DFT results

Calculations on triclinic ScRbHBP2O9 [P-1, #2] with diffusion Monte Carlo on cohesion (with LDA's fixed nodes, against r²SCAN) yield a change in cohesive energy on going from DFT to diffusion QMC of -0.03 eV per atom.
With r2SCAN meta-GGA, we obtain for monoclinic TiNiKS3 [P2_1/m, #11] a B0 of 45 GPa.
Calculations on the (10-11) surface of trigonal Ir2SrP2 [P3_221, #154] with r2SCAN meta-GGA yield a surface formation energy of 1.4 J/m².
Calculations on tetragonal GaKTe2 [I-42d, #122] with HSE06 hybrid DFT yield a theoretical band gap of 2.1 eV.
With r²SCAN+DMFT at 600 K, paramagnetic, we obtain for monoclinic Mo2Ca3O7 [Cc, #9] a largest DMFT instantaneous on-site magnetic moment (z component) of 2.16 μB, a largest long-lived local moment of the paramagnet along a single axis from dynamical mean-field theory of 1.62 μB and a DMFT band gap in the paramagnetic phase of 0.0 eV.
Calculations on Ca5Al2 [Ibam] with r2SCAN meta-GGA yield a modulus of elasticity in shear of 19 GPa and an E of 47 GPa.
With r2SCAN meta-GGA, we obtain for the (112) surface of Mg2RuO4 [P4122] a surface formation energy of 1.7 J/m².
Calculations on hexagonal AlCa3Na3As4 [P6_3mc, #186] with r2SCAN meta-GGA yield an atomic volume of 25 Å3/atom. Experiment gives AlCa3Na3As4 (P63mc) a volume of 25.07 Å³/atom (diffraction).
With r2SCAN meta-GGA, we obtain for ZnAlPSe [R3m] a B0 of 77 GPa.
With r²SCAN with independent particles and G0W0's gap, at long wavelengths, we obtain for cubic Mg6GeO8 [Fm-3m, #225] (gap: G0W0, wavelength: 150, thickness: 500) a long-wavelength refractive index (IPA) of 1.64 and a long-wavelength birefringence in the independent-particle approximation of 0.000.
With r2SCAN meta-GGA, we obtain for rhombohedral TaZrC2 [R-3m, #166] a mass density of 10.26 g cm⁻³, an energy relative to the most stable decomposition products of -18 meV atom⁻¹, a cohesive energy per atom of 8.12 eV per atom and a density of states at the Fermi level of 0.27 per eV per atom.
With r2SCAN meta-GGA, we obtain for orthorhombic LaAsTe3 [Pna2_1, #33] a B0 of 35 GPa.